Computed values

tetragonal CaH6IrNa in P42/mmc, no. 131 by optB88-vdW (remark: doubtful) -> electron band mass 0.55 m_0
Sr6N2BiAs in Fm-3m by DFT (PBEsol) -> volume per atom 26.8 Å³ per atom
CH2N4 in P1 by HSE06+D3(BJ) -> calculated band gap 6.84 eV
cubic BaFeO3 in Pm-3m, no. 221, +1.2% [111] uniaxial strain by DFT-LDA -> magnetic moment 0.70 Bohr magnetons per atom; vs lab value: unstrained BaFeO3 (cubic perovskite, Pm-3m): saturation moment per atom = 0.7 μB (powder, in a saturating field, magnetisation)
NaAgBaCoV2O8 in P3m1 by DFT (r2SCAN) -> density ρ 4.928 g/cc, average nearest-neighbor distance ⟨d_NN⟩ 1.894 Å, length of lattice vector a 5.587 Å, c 6.944 Å, mean bond length between the Co site and its 6 nearest neighbours 2.028 Å
tetragonal AlGa3In4P8 in P-4m2, no. 115 by r²SCAN+rVV10 (remark: doubtful: it includes the strain energy of another functional's geometry) -> ΔH_f -0.43 eV atom⁻¹
L10 FePt by optB88-vdW (remark: not the ground state) -> volume per atom 14.0 Å³ per atom; vs lab value: volume = 13.80 Å³/atom (diffraction)
monoclinic Nb4W5 in C2/m, no. 12 by PET-OMat-S (machine-learned potential) (remark: without LO-TO splitting) -> top zone-centre optical mode 245 cm^-1
MgTi2Pt9 in P4/mmm by DFT (r2SCAN) -> density of states within about 0.4 eV of the Fermi energy 0.488 states/eV per atom
NbZrSTe3 in P3m1 by rVV10 -> volume per atom 27.3 Å³ per atom
rhombohedral AuCa2ClO2 in R-3m, no. 166 by hybrid DFT (HSE06) (remark: doubtful: the k-points may have missed a band edge, or a crossing of bands) -> calculated band gap 4.05 eV
monoclinic C4H2N4S4 in C2/c, no. 15, P = 6 GPa by HSE06+D3 (remark: doubtful: two programs disagree under rVV10) -> electron band mass 2.32 m_0
cubic AsCu3Se4 in P-43m, no. 215 by DFT (PBEsol) -> density of states within about 0.2 eV of the Fermi energy 0.416 states/eV per atom, G_VRH 20.34 GPa, Hill-averaged Young's modulus 55.82 GPa, elastic constant C11 91.01 GPa, elastic constant C12 63.42 GPa, elastic constant C44 26.39 GPa; vs lab value: AsCu3Se4 (I-42m): shear modulus = 25.2 GPa (298 K, ultrasound), Young's modulus = 70 GPa (298 K)
monoclinic Co2Mn3Ni4Pt3 in P2/m, no. 10, shear strain of +2.25% between the [100] and [010] directions by DFT (PBEsol) -> density of states within about 0.4 eV of the Fermi energy 1.262 states/eV per atom, spin polarization ratio near the Fermi energy 7.40 %, highest spin moment of any atom 3.226 μ_B, strain energy 2.124 meV/atom, shear stress τ 2.519 GPa
RuCu3Ga5 in I-4m2, at 20 GPa by rMS-RPBEl (remark: doubtful) -> density of states within about 0.2 eV of the Fermi energy 0.381 states/eV per atom
In5NAs4 in I4/mmm by PET-OMat-S (machine-learned potential) -> volume per atom 22.0 Å³ per atom
monoclinic GeTe3Tl in P21/m, no. 11, P = 2 GPa by DFT (PBEsol) (remark: doubtful: the cells may differ in a second way, such as a distortion that only some of them made, so their differences needn't come from the stated change) -> volume per atom 27.9 Å³ per atom
tetragonal Ge2Ni2Y in I4/mmm, no. 139 by r²SCAN+rVV10 -> density of states within about 0.2 eV of the Fermi energy 0.630 states/eV per atom
trigonal AsHgSb in P3m1, no. 156, (0001) biaxial strain, ε = +2% by MS2 -> mean in-plane stress σ_∥ (positive = tensile) -0.018 GPa
monoclinic Cd5HgO6 in C2/m, no. 12, (001) biaxial strain, ε = +0.8% by DFT (r2SCAN) -> 589 nm reflectivity 21.73 %, index of refraction at 589 nm 2.642, optical extinction coefficient at a wavelength of 589 nm 0.488, index of refraction at 193 nm 1.895, optical extinction coefficient at a wavelength of 193 nm 1.050
orthorhombic Hf2NiSi4Zr in Pmm2, no. 25 by DFT-LDA -> density of states within about 0.2 eV of the Fermi energy 0.378 states/eV per atom
rhombohedral Hf3N2Zr3 in R32, no. 155, P = 6 GPa by DFT (r2SCAN) -> density of states within about 0.2 eV of the Fermi energy 0.694 states/eV per atom
tetragonal HfMgRh4Zn2 in P4/mmm, no. 123, ordered P4/mmm structure with 100% unlike-atom pairs by DFT-LDA -> density of states within about 0.4 eV of the Fermi energy 0.403 states/eV per atom
CuAgGa2Se4 in Fmm2 by hybrid DFT (HSE06) -> calculated band gap 0.83 eV
tetragonal BPt3Sr in P4mm, no. 99, with the lattice vectors of CaPt3B by DFT (r2SCAN) -> average nearest-neighbor distance ⟨d_NN⟩ 2.274 Å, mean bond length between the Sr site and its 16 nearest neighbours 3.103 Å
ZrRhPdCu in Pmmm by PET-OMat-S (machine-learned potential) -> G_VRH 76.40 GPa, Hill-averaged Young's modulus 199.3 GPa, Voigt-Reuss-Hill Poisson ratio ν_VRH 0.304, v_L (polycrystal) 5.253 km s⁻¹, shear sound speed (polycrystalline) 2.787 km s⁻¹, Debye temperature derived from elastic moduli 373.0 K
HgSnAs2 in Cm by SCAN+rVV10 (remark: doubtful) -> density of states within about 0.4 eV of the Fermi energy 0.196 states/eV per atom
monoclinic Li2RbSeTeTl in Pm, no. 6, (001) plane strained biaxially by +3%, remaining dimensions unchanged by PET-OMat-S (machine-learned potential) -> strain energy 5.857 meV/atom, mean in-plane stress σ_∥ (positive = tensile) 0.978 GPa
cubic AgLaZn2 in Fm-3m, no. 225 by HSE12 -> calculated band gap 0.00 eV
tetragonal Fe4Hf3Zr in P4/mmm, no. 123, shear strain of +3.38% between the [110] and [001] directions by DFT (PBEsol) -> density of states within about 0.2 eV of the Fermi energy 0.460 states/eV per atom, strain energy 3.237 meV/atom, shear stress τ 2.064 GPa
rhombohedral MoNb6 in R-3, no. 148 by PET-OMAD-S (machine-learned potential) -> elastic constant C44 39.60 GPa, Voigt-Reuss-Hill Poisson ratio ν_VRH 0.411, v_L (polycrystal) 4.712 km s⁻¹, shear sound speed (polycrystalline) 1.828 km s⁻¹, Debye temperature derived from elastic moduli 239.1 K
Ba2Cu3 in R-3m by vdW-DF (remark: doubtful: it includes the strain energy of another functional's geometry) -> ΔH_f -0.10 eV atom⁻¹